Simulation summary

[GGA-PBEsol] Sr2H2ClBr in P4mm (remark: without LO-TO splitting): highest phonon wavenumber at q = 0 (without LO–TO splitting) = 933 1/cm
[GGA-PBE] BaPbPI in Pmm2: enthalpy of formation = -0.7 eV/atom
[EAM (force field)] hcp rhenium in P63/mmc, at 10 GPa: average volume per atom = 14 Å³ per atom [experiment: Re (P63/mmc) at ambient pressure: volume = 14.71 Å³/atom (diffraction)]
[GGA-PBE] NaScZr2O6 in Amm2: conduction-band effective mass = 0.59 m_0